| crystal | space group | case | method | remark | calculated lowest direct bandgap [eV] | lab value |
|---|---|---|---|---|---|---|
| orthorhombic ZnGeN2 | Pna21 | on the r2SCAN structure | evGW0 | - | 3.67 | band gap = 3.2 eV (powder, diffuse reflectance at room temperature) |
| Cu2MgSiS4 | Pmn21 | - | B3LYP | - | 3.23 | band gap = 3.2 eV (powder, UV/Vis/NIR diffuse reflectance) |
| Ba2YInTe5 | Cmc21 | structure relaxed with r2SCAN+rVV10 | r²SCANh | - | 1.53 | band gap = 1.36 eV (powder, diffuse reflectance) |
| chalcopyrite CuAlS2 | I-42d | at the r²SCAN equilibrium geometry | CAM-B3LYP | - | 6.11 | band gap = 3.49 eV (300 K, optical) |
| CaZnOS | P63mc | - | LDA | - | 2.84 | band gap = 3.7 eV (hexagonal) |
| chalcopyrite LiInTe2 | - | structure relaxed with r2SCAN+rVV10 | HSE06 with spin-orbit coupling | - | 2.02 | band gap = 1.46 eV (chalcopyrite) |
| AgBiP2S6 | P-1 | - | r²SCAN0 | - | 3.15 | band gap = 1.7 eV (powder, 295 K, diffuse reflectance) |
| chalcopyrite AgInTe2 | - | - | LAK | - | 0.61 | smallest direct gap = 1.12 eV (300 K, absorption) |
| KNb3O8 | Cmcm | - | HSE06+D3 | - | 4.36 | - |
| B2 CsBr | - | structure relaxed with r2SCAN+rVV10 | QSGW | - | 8.34 | band gap = 7.3 eV |
| PtSe2 | P-3m1 | at the r²SCAN equilibrium geometry | r²SCANh | - | 1.29 | - |
| Ni3TeO6 | R3 | lattice parameters and atomic positions from r2SCAN+U | HSE06 | - | 3.45 | optical gap = 2.6 eV (roughly, the onset of strong interband transitions, at 4.2 and 300 K, from optical transmittance, on a single crystal) |
| calciotantite (CaTa4O11) | - | - | HSE06, corrected for spin-orbit coupling | - | 5.11 | band gap = 4.4 eV (powder) |
| terbium iron garnet (Tb3Fe5O12) | - | - | PBE0 | 4f levels left out | 4.08 | - |
| Pb2Nb2O3(SeO3)4 | C2/c | - | PBE0 | - | 4.79 | - |
| hexagonal YAlO3 | P63/mmc | - | HSE06 | - | 5.73 | - |
| SrGa2S4 | Fddd | - | rev-vdW-DF2 | - | 2.71 | - |
| La4FeSb2S10 | Pbcm | - | r²SCAN0 | - | 3.11 | - |
| BaZnF4 | Cmc21 | - | HSE06+D3 | - | 7.22 | - |
| CsLu7Se11 | Cmce | - | r²SCANh | - | 2.55 | - |
| Ba2HgS5 | Pnma | - | PBE | - | 1.65 | - |
| double perovskite Ba2EuSbO6 | - | - | HSE06+D3 | - | 3.78 | - |
| Nb3Se5Cl7 | P21/m | structure relaxed with r2SCAN+rVV10 | HISS | - | 2.45 | band gap = 1.49 eV (monoclinic, 300 K) |
| Sr2AlNbO6 | Fm-3m | - | HSE06 | - | 4.61 | - |